DFT results

AlLaSSe in Pm, (001) plane strained biaxially by +1.6%, remaining dimensions unchanged by HSE06 (remark: without LO-TO splitting) -> highest-frequency Γ mode without LO–TO splitting 323 1/cm
RhRu₃Sn₈ in P422, +2% biaxial strain parallel to (100) by PBEsol (remark: without LO-TO splitting) -> highest-frequency Γ mode without LO–TO splitting 220 1/cm
GaPtSc in P6₃/mmc, lattice fixed to that of TiPtGa by r²SCAN (remark: without LO-TO splitting) -> highest-frequency Γ mode without LO–TO splitting 331 1/cm
C₃NbTaTi in P3̄m1 by HSE06 (remark: without LO-TO splitting) -> highest-frequency Γ mode without LO–TO splitting 730 1/cm
D022 NbPd3 in I4/mmm, -1.5% biaxial strain in the (110) plane by r²SCAN (remark: without LO-TO splitting) -> highest-frequency Γ mode without LO–TO splitting 227 1/cm
AlAsIn₂P₂ in Cm, under an applied pressure of 1 GPa by SevenNet-0+D3(BJ) (machine-learned potential) (remark: without LO-TO splitting) -> highest-frequency Γ mode without LO–TO splitting 397 1/cm
Ag₃As₂Cs₃ in R3̄m by PET-OMAD-S (machine-learned potential) (remark: without LO-TO splitting) -> highest-frequency Γ mode without LO–TO splitting 230 1/cm
AlGe2Sb in I-42d, +0.8% biaxial strain in the (001) plane by PBEsol (remark: without LO-TO splitting) -> highest-frequency Γ mode without LO–TO splitting 357 1/cm
AlGa₂Ta in I4/mmm by PET-OMat-S (machine-learned potential) (remark: without LO-TO splitting) -> highest-frequency Γ mode without LO–TO splitting 331 1/cm
Bi₂S₃Sb₂Te₃ in R3̄m, [11̄00], [0001] shear strain component = +2.25% by r2SCAN+D3(BJ) (remark: without LO-TO splitting) -> highest-frequency Γ mode without LO–TO splitting 244 1/cm
Br₆GeScTl in P312 by PBEsol (remark: without LO-TO splitting) -> highest-frequency Γ mode without LO–TO splitting 242 1/cm
Ba2ScNaO4 in P4/mmm by PBEsol (remark: without LO-TO splitting) -> highest-frequency Γ mode without LO–TO splitting 544 1/cm
alpha-O₅V₂ in Pmmn, -1.5% biaxial strain parallel to (100) by r²SCAN (remark: without LO-TO splitting) -> highest-frequency Γ mode without LO–TO splitting 1053 1/cm; vs experimental value: unstrained O5V2 (layered O5V2 (PDF 41-1426), Pmmn): highest zone-centre phonon = 996 cm⁻¹ (powder, operando Raman spectroscopy)
LiAuGe2 in P-6m2 by r²SCAN (remark: without LO-TO splitting) -> highest-frequency Γ mode without LO–TO splitting 429 1/cm
β-GaS in P63/mmc, +1.2% shear strain between [1-100] and [0001] by LDA (remark: without LO-TO splitting) -> highest-frequency Γ mode without LO–TO splitting 369 1/cm; vs experimental value: unstrained GaS (β, P63/mmc): highest zone-centre phonon = 359.9 cm⁻¹ (298 K, A1g mode, Raman)
NbZn in P4/mmm by PET-MAD-S 1.6 (machine-learned potential) (remark: without LO-TO splitting) -> highest-frequency Γ mode without LO–TO splitting 242 1/cm
BaRbSb in P6₃/mmc by LDA (remark: without LO-TO splitting) -> highest-frequency Γ mode without LO–TO splitting 145 1/cm
As₂SSc₃ in Immm, -2% biaxial strain parallel to (100) by PBEsol (remark: without LO-TO splitting) -> highest-frequency Γ mode without LO–TO splitting 315 1/cm
Hg5SSeTe3 in R3m, +1% uniaxial strain along [0001] by SevenNet-l3i5 (machine-learned potential) (remark: without LO-TO splitting) -> highest-frequency Γ mode without LO–TO splitting 219 1/cm
L12 AgPt₃ in Pm3̄m, (001) plane strained biaxially by +2.4%, remaining dimensions unchanged by PBEsol (remark: without LO-TO splitting) -> highest-frequency Γ mode without LO–TO splitting 185 1/cm
Al₃PtRh₂ in P4/mmm by PBEsol (remark: without LO-TO splitting) -> highest-frequency Γ mode without LO–TO splitting 357 1/cm
MgCeSn in I4/mmm, +3% biaxial strain in the (100) plane by PBEsol (remark: without LO-TO splitting) -> highest-frequency Γ mode without LO–TO splitting 235 1/cm
InLiO₂ in R3̄m by PBEsol (remark: without LO-TO splitting) -> highest-frequency Γ mode without LO–TO splitting 485 1/cm
MoPt2-type Pt₂V by MEAM (force field) (remark: without LO-TO splitting) -> highest-frequency Γ mode without LO–TO splitting 271 1/cm